Computed values

We ran r2SCAN+rVV10 on Bi2La4O [#107] (non-spin-polarized) and found that its volume per atom is 29.6 A^3/atom.
We ran r2SCAN meta-GGA on InNaSe2 [#166] and found that its volume per atom is 24.0 A^3/atom. In experiments on it, the volume is 23.79 Å³/atom (diffraction).
When CaYCu4Si4 [P4/mmm] is calculated with r2SCAN meta-GGA, the volume per atom is 15.8 A^3/atom.
We ran HSE06 hybrid DFT on BaCClNS [#11] and found that its volume per atom is 23.9 A^3/atom. Experimentally, it has a volume of 23.32 Å³/atom (diffraction).
We ran r2SCAN+rVV10 on wurtz-kesterite copper zinc silicon selenide and found that its volume per atom is 20.9 A^3/atom.
When ZrSn2O6 [P-31m] is calculated with r2SCAN meta-GGA, the volume per atom is 12.2 A^3/atom.
When GeNb2O6 [#15] is calculated with HSE06 hybrid DFT, the volume per atom is 12.6 A^3/atom.
When Fe3Ni2 [#123] is calculated with r2SCAN meta-GGA, the volume per atom is 11.3 A^3/atom.